Simulation summary

formula & space group & experiment & method & cell volume per atom [A^3/atom] \\
\hline
tetragonal Y2Pt3AlSi4 & P-4m2 & - & r2SCAN & 17 \\
monoclinic Sr3Ag2Zn2 & C2/m & - & r2SCAN & 29 \\
tetragonal MnAu3Zn4 & I4/mmm & - & r2SCAN & 15 \\
tetragonal YNiRuP2 & I-4m2 & - & r2SCAN & 15 \\
tetragonal Ba2In3Ga4Al & P-4m2 & - & r2SCAN & 25 \\
Fe3Pd13 & Amm2 & - & r2SCAN & 15 \\
tetragonal ScFeGa5 & P4/mmm & - & r2SCAN & 16 \\
trigonal InPu2Br6 & P-31m & - & r2SCAN+U & 39 \\
B3N3H3F3 & R-3c & - & r2SCAN+rVV10 & 10 \\
tetragonal LaCoNiAs2 & I-4m2 & - & r2SCAN & 18 \\
orthorhombic Mg3Zr2Ga3 & Pmmm & - & r2SCAN & 19 \\
Tl2B2Se7 & C2/c & volume 25.43 Å³/atom (diffraction) & r2SCAN+rVV10 & 26 \\
monoclinic Sn2(PO4)2(SO4) & Cc & - & r2SCAN & 14 \\
monoclinic Sr6BiP2I3 & C2/m & - & r2SCAN+rVV10 & 36 \\
monoclinic Hf3Cu4Zn2 & C2/m & - & r2SCAN & 15 \\
La4MgRu & F-43m & - & r2SCAN & 31 \\